Simulation summary

SnGeSi₆O₁₆ (C2) was studied in PBE+D3(BJ), where its hole eff. mass (directional harmonic avg.) equals 2.948 m_0.

In experiments on Cr (Im-3m), a = 2.88 Å (bulk) and the density is 7.19 g/cm³ (wrought metal). Within DFT (PBEsol), chromium metal (Im3̄m) is found to have a unit-cell parameter a of 2.812 angstrom, a ρ of 7.765 g cm⁻³ and an average nearest-neighbor distance of 2.435 angstrom.

Within DFT (PBEsol), TaCrP₈ (C2) (-2% biaxial strain in the (001) plane) is found to have a V/N of 15 A^3/atom.

NbPtS2Se2 (C2/m) was studied in rVV10, where its mean bond length between the Nb site and its 6 nearest neighbours equals 2.588 angstrom.

Within DFT (PBEsol), Si₅Ge₃ (P4̄3m) is found to have a unit-cell parameter a of 5.527 angstrom, a ρ of 3.525 g cm⁻³ and an average nearest-neighbor distance of 2.380 angstrom.

BaAlBO3F2 (P-62c) (-1% biaxial strain in the (0001) plane) was studied in DFT (PBEsol) (remark: doubtful), where its hole eff. mass (directional harmonic avg.) equals 3.940 m_0.

Within r2SCAN meta-GGA, lead titanium oxide (Amm2) is found to have a calculated lowest direct bandgap of 2.956 eV.

Pb₂HfZrO₆ (P4/mmm) (at 9 GPa) was studied in MACE-MPA-0+D3(BJ) (machine-learned potential) (remark: without LO-TO splitting), where its highest-frequency Γ mode without LO–TO splitting equals 822 1/cm.

In the lab, TiO2 (P42/mnm) shows a volume of 10.40 Å³/atom (diffraction). titania (Pnma) was studied in DFT (PBE), where its V/N equals 17 A^3/atom.

K2GdNb5O15 (Cmmm) was studied in PBE+U, where its maximum local spin moment equals 6.830 μ_B.

As measured, NaMnAs (P4/nmm) has an ordered moment of 4.01 μB (powder, for Mn, 14 K, neutron diffraction). NaMnAs (P4/nmm) was studied in DFT (PBE), where its maximum local spin moment equals 3.427 μ_B.

FeCo2Ni (P4/mmm) was studied in DFT-LDA, where its unit-cell parameter a equals 3.440 angstrom, its c equals 3.435 angstrom, its ρ equals 9.498 g cm⁻³, its average nearest-neighbor distance equals 2.430 angstrom, its minimum first-shell distance around Fe equals 2.430 angstrom and its maximum first-shell bond length around iron equals 2.432 angstrom.